First-principles data

monoclinic AlPS2Te2 (#5) / PBE+D3(BJ) / atomic volume: 28.5 Å3/atom
hexagonal TaPbSe2 (#187), pressurized to 4 GPa / DFT (r2SCAN) / atomic volume: 23.3 Å3/atom [experiment: TaPbSe2 (P-6m2) at ambient pressure: volume = 23.96 Å³/atom (diffraction)]
HfZrSi4 (F222) / DFT (PBE) / atomic volume: 16.4 Å3/atom
hexagonal WMoCo6 (#187), uniaxially strained by +3% along [11-20] / EAM (force field) / atomic volume: 12.3 Å3/atom
cubic YTlNi6O8 (#200) / PBE+U / atomic volume: 11.4 Å3/atom
tetragonal HfNbO4 (#115), uniaxially strained by -1.2% along [110] / DFT (PBE) / atomic volume: 10.9 Å3/atom
rhombohedral Al2CS (#160), uniaxially strained by +2% along [11-20] / DFT (PBE) / atomic volume: 16.1 Å3/atom
orthorhombic HfGeO4 (#65), +2% isotropic strain within the (001) plane / DFT-LDA / atomic volume: 11.0 Å3/atom [experiment: unstrained HfGeO4 (I41/a): volume = 10.34 Å³/atom (diffraction)]